Simulation summary

rhombohedral Sn$_2$Si$_3$CGe$_4$ (space group R3m) (pressure: 2 GPa) was studied in GGA-PBEsol, where its cell length a equals 3.881 angstrom, its c lattice constant equals 48.58 angstrom, its ρ equals 4.908 g/cm³, its nearest-neighbor distance averaged over all atoms equals 2.353 angstrom, its shortest center-to-vertex distance in the Si coordination polyhedron equals 2.282 angstrom and its longest Si bond length in the first coordination shell equals 2.385 angstrom.

rhombohedral Al$_2$PSb (space group R3m) (pressure: 4 GPa) was studied in GGA-PBEsol, where its cell length a equals 4.030 angstrom, its c lattice constant equals 19.90 angstrom, its ρ equals 3.680 g/cm³, its nearest-neighbor distance averaged over all atoms equals 2.409 angstrom, its shortest center-to-vertex distance in the Sb coordination polyhedron equals 2.551 angstrom and its longest Sb bond length in the first coordination shell equals 2.608 angstrom.

rhombohedral GaAlO$_3$ (space group R$\bar{3}$) was studied in GGA-PBEsol, where its cell length a equals 4.880 angstrom, its c lattice constant equals 13.24 angstrom, its ρ equals 5.279 g/cm³ and its nearest-neighbor distance averaged over all atoms equals 1.882 angstrom.

cubic potassium aluminate was studied in GGA-PBEsol, where its cell length a equals 8.009 angstrom, its ρ equals 2.536 g/cm³ and its nearest-neighbor distance averaged over all atoms equals 2.131 angstrom. Experimentally, it has a = 7.69 Å (cubic, high-cristobalite related).

Within r2SCAN+D3(BJ), ZrCl4 (space group P2/c) (at 6 GPa) is found to have a cell length a of 5.861 angstrom, a b lattice parameter of 6.780 angstrom, a c lattice constant of 5.912 angstrom, a ρ of 3.487 g/cm³, a nearest-neighbor distance averaged over all atoms of 2.366 angstrom and a shortest center-to-vertex distance in the Zr coordination polyhedron of 2.301 angstrom. Experimentally, ZrCl4 (P2/c) has a = 6.361, b = 7.407, c = 6.256 Å (X-ray diffraction, on the paper's own axes). Experimentally, ZrCl4 (monoclinic, P2/c) at ambient pressure has a density of 2.803 g/cm³ (288 K).

A 2D slab of GeSb$_2$SeTe$_3$ was studied in GGA-PBE, where its cell length a equals 4.194 angstrom, its nearest-neighbor distance averaged over all atoms equals 2.931 angstrom and its separation of the outermost nuclei along the surface normal equals 11.04 angstrom.

Within GGA-PBEsol, trigonal Zn$_6$S$_3$SeTe$_2$ (space group P3m1) (biaxial ε$_∥$ = -1.6%, (0001) plane) is found to have a cell length a of 3.923 angstrom, a c lattice constant of 19.86 angstrom, a ρ of 5.162 g/cm³, a nearest-neighbor distance averaged over all atoms of 2.379 angstrom, a shortest center-to-vertex distance in the Se coordination polyhedron of 2.415 angstrom and a longest Se bond length in the first coordination shell of 2.425 angstrom.

Within GGA-PBEsol, tetragonal PbTi$_2$SnO$_6$ (space group P4/mmm) is found to have a cell length a of 5.532 angstrom, a c lattice constant of 3.911 angstrom, a ρ of 7.181 g/cm³ and a nearest-neighbor distance averaged over all atoms of 2.117 angstrom.

Within GGA-PBEsol, a 2D slab of HfPtSSe$_3$ is found to have a cell length a of 3.657 angstrom, a b lattice parameter of 6.014 angstrom, a nearest-neighbor distance averaged over all atoms of 2.498 angstrom, a separation of the outermost nuclei along the surface normal of 3.281 angstrom, a shortest center-to-vertex distance in the S coordination polyhedron of 2.475 angstrom and a longest S bond length in the first coordination shell of 2.480 angstrom.

Within r²SCAN, hexagonal Ti$_3$Co$_3$Ge$_2$Si (space group P$\bar{6}$) (uniaxial [1$\bar{1}$00] strain of +1.2%) is found to have a cell length a of 6.108 angstrom, a c lattice constant of 3.732 angstrom, a ρ of 6.850 g/cm³, a nearest-neighbor distance averaged over all atoms of 2.408 angstrom, a shortest center-to-vertex distance in the Si coordination polyhedron of 2.297 angstrom and a longest Si bond length in the first coordination shell of 2.573 angstrom.

Within rev-vdW-DF2, trigonal Sn$_4$Si$_4$C$_5$Ge$_3$ (space group P3m1) (pressure: 1.5 GPa) is found to have a cell length a of 3.427 angstrom, a c lattice constant of 26.71 angstrom, a ρ of 5.286 g/cm³, a nearest-neighbor distance averaged over all atoms of 2.096 angstrom, a shortest center-to-vertex distance in the Ge coordination polyhedron of 2.272 angstrom and a longest Ge bond length in the first coordination shell of 2.727 angstrom.

Within r2SCAN+D3(BJ), orthorhombic CrO$_3$ (chromium(VI) oxide) (space group Ama2) (uniaxial [100] strain of +2%) is found to have a cell length a of 5.837 angstrom, a c lattice constant of 4.679 angstrom, a ρ of 2.955 g/cm³, a longest Cr bond length in the first coordination shell of 1.756 angstrom and an average lateral strain of -0.551 %. In experiments on CrO3 (Ama2), a = 5.743, b = 8.557, c = 4.789 Å (diffraction, on the paper's own axes). In experiments on unstrained CrO3 (Ama2), the density is 2.8 g/cm³.

Within GGA-PBE, trigonal YSc$_2$N$_3$ (space group P$\bar{3}$m1) (pressure: 12 GPa) is found to have a cell length a of 3.223 angstrom, a c lattice constant of 15.79 angstrom, a ρ of 5.164 g/cm³, a nearest-neighbor distance averaged over all atoms of 2.263 angstrom, a shortest center-to-vertex distance in the Y coordination polyhedron of 2.346 angstrom and a longest Y bond length in the first coordination shell of 2.346 angstrom.

monoclinic SnSi$_3$O$_8$ (space group P2/m) (biaxial ε$_∥$ = +1.6%, (001) plane) was studied in GGA-PBEsol, where its cell length a equals 4.379 angstrom, its b lattice parameter equals 2.862 angstrom, its c lattice constant equals 8.637 angstrom, its ρ equals 5.078 g/cm³, its nearest-neighbor distance averaged over all atoms equals 1.814 angstrom and its shortest center-to-vertex distance in the Si coordination polyhedron equals 1.781 angstrom.

Within GGA-PBE, monoclinic CoPd$_3$GeSi$_3$ (space group Pm) (pressure: 2 GPa) is found to have a cell length a of 5.594 angstrom, a b lattice parameter of 3.364 angstrom, a c lattice constant of 6.123 angstrom, a ρ of 7.712 g/cm³, a nearest-neighbor distance averaged over all atoms of 2.394 angstrom and a shortest center-to-vertex distance in the Co coordination polyhedron of 2.312 angstrom.

Within GGA-PBE, orthorhombic La$_2$Ag$_3$Cu$_3$Al$_4$ (space group Amm2) is found to have a cell length a of 8.725 angstrom, a b lattice parameter of 5.456 angstrom, a c lattice constant of 9.535 angstrom, a ρ of 6.584 g/cm³ and a nearest-neighbor distance averaged over all atoms of 2.724 angstrom.